First-principles data

PtNiLi4Sb2 [I-42d]; r²SCAN; total magnetic moment per atom: 0.00 μ_B/atom
RbTcClF4 [Ima2]; r²SCAN; total magnetic moment per atom: 0.00 μ_B/atom
WGdB4 [P6/mmm]; r²SCAN; total magnetic moment per atom: 1.13 μ_B/atom
NiBaKO3 [P21/m]; r²SCAN+U; total magnetic moment per atom: 0.00 μ_B/atom
SnZnCa [P63mc]; GGA-PBE; total magnetic moment per atom: 0.00 μ_B/atom
Ca2BC2 [I4/mmm]; GGA-PBE; total magnetic moment per atom: 0.00 μ_B/atom
HgF3 [Ibam]; r²SCAN+U; total magnetic moment per atom: 0.00 μ_B/atom
trirutile-type manganese antimonate; r²SCAN; total magnetic moment per atom: 0.00 μ_B/atom [expt.: MnSb2O6 (trigonal chiral layered, P321): saturation moment per atom = 0.5444 μB (powder, in a saturating field, 2.4 K, pulsed-field magnetisation)]
Ba3Sb2B2Se8 [C2/m]; r²SCAN+rVV10; total magnetic moment per atom: 0.00 μ_B/atom
NaSn4P3O12 [R3c]; r²SCAN; total magnetic moment per atom: 0.00 μ_B/atom
LaKSe4 [P4/nbm]; GGA-PBE; total magnetic moment per atom: 0.00 μ_B/atom
BiTaO4 (bismuth tantalate) [I41/a]; HSE; total magnetic moment per atom: 0.00 μ_B/atom
Mn3CrO6 [Ia-3]; PBE0; total magnetic moment per atom: 0.00 μ_B/atom
Nb2NiIr5 [P4/mmm]; r²SCAN; total magnetic moment per atom: 0.00 μ_B/atom
Ti2NaO4 [Fd-3m]; r²SCAN; total magnetic moment per atom: 0.11 μ_B/atom
Lu10O11(SeO3)4 [P1]; HSE; total magnetic moment per atom: 0.00 μ_B/atom